First-principles data

With r2SCAN with the gap of HSE06, with independent particles, we obtain for Sr3Ga4O9 (Cmm2) a k$_{film}$(193 nm) of 0.29 and a n (film, λ = 193 nm) of 2.04. Calculations on Ag2ZnSnTe4 (I-4) with r²SCAN yield a lattice thermal conductivity along the a axis at 300 K from the Boltzmann transport equation with r2SCAN of 1.72 W m⁻¹ K⁻¹, a b-axis lattice thermal conductivity at 300 K from the Boltzmann transport equation with r2SCAN of 1.72 W m⁻¹ K⁻¹, a lattice thermal conductivity κ$_{L}$ in the c direction at 300 K from the phonon BTE with the r2SCAN functional of 1.66 W m⁻¹ K⁻¹, a phonon MFP at 50% of cumulative κ$_{L}$ at 300 K from the Boltzmann transport equation with r2SCAN of 112.7 nm, an average LTC at 300 K excluding isotope scattering, from r2SCAN Boltzmann transport calculations of 1.71 W m⁻¹ K⁻¹ and a r2SCAN BTE 4ph share of heat-carrying phonon scattering at T = 300 K of 25.9 %. With r²SCAN, we obtain for Zn$_{2}$Na$_{2}$O$_{3}$ (#14) a ρ of 4.20 g/cm3, an energy above the lowest-energy combination of other phases of 6 meV/atom and an atomisation energy per atom of 3.52 eV atom⁻¹. With r2SCAN+D4, we obtain for Bi$_{4}$TeS$_{2}$ (#166) a theoretical bandgap energy of 0.00 eV. Calculations on CoMn$_{5}$ (#65) with r²SCAN yield a cell volume per atom of 13.6 Å³/atom. With r²SCAN, we obtain for Ga$_{2}$Mg$_{5}$La(130) (#71) a surface energy γ of 0.91 J/m². With r2SCAN+U, we obtain for GaCoLa$_{2}$O$_{6}$ (#148) a magnetic moment per atom of 0.00 μB/atom. With r2SCAN+rVV10, we obtain for Zn$_{5}$Rb$_{2}$Sb$_{4}$ (#63) a spin polarization of the current (negative for minority spin) of 0.00 %, a root-mean-square band velocity at E$_{F}$ of 3.76 10⁵ m/s, an ω$_{p}$,min over all directions of 0.46 eV, a resistivity–mean free path product of 690.6 10⁻¹⁶ Ω m², a minimum ρλ over the transport axes of 464.6 10⁻¹⁶ Ω m² and a plasma frequency ω$_{p}$ along a of 0.66 eV. With optB86b-vdW, we obtain for BiAuBa$_{2}$ (#225) a formation energy per atom of -0.95 eV atom⁻¹. When Zr5Ge3 (P63/mcm) is measured, the density is 7.29 g/cm³ (Mn5Si3 type, x-ray density). Calculations on Zr$_{5}$Ge$_{3}$ (#193) with r²SCAN yield a ρ of 7.05 g/cm3, an energy above the lowest-energy combination of other phases of -13 meV/atom, an atomisation energy per atom of 5.89 eV atom⁻¹ and a DOS at the Fermi level of 0.42 per eV per atom. Calculations on NbMoB (Cmcm) with r²SCAN yield a root-mean-square band velocity at E$_{F}$ of 5.19 10⁵ m/s, a plasma frequency ω$_{p}$ along a of 4.56 eV, a plasma frequency for light polarized along b of 4.37 eV and an unscreened plasma frequency along c of 4.64 eV. Experimentally, BiScO3 (C2) has a volume of 13.73 Å³/atom (diffraction). With HSE, we obtain for bismuth scandium oxide (BiScO$_{3}$) (#15) a cell volume per atom of 13.8 Å³/atom. Calculations on Fe$_{4}$Mn$_{2}$BaO$_{11}$ (#9) with r2SCAN+U yield a ρ of 5.47 g/cm3 and an energy above the lowest-energy combination of other phases of -15 meV/atom. With r²SCAN, we obtain for the (210) facet of caesium hypophosphite (CsH$_{2}$PO$_{2}$) (#62) a valence band maximum below the vacuum level of 6.23 eV. With HSE, we obtain for CdAsP (Pna21) a theoretical min. direct gap of 1.90 eV, a theoretical band gap with SOC of 1.84 eV, a ρ of 4.76 g/cm3 and an energy above the lowest-energy combination of other phases of 24 meV/atom. Calculations on Sb10S3 (R-3m) with r2SCAN+D4 yield a magnetic moment per atom of 0.00 μB/atom.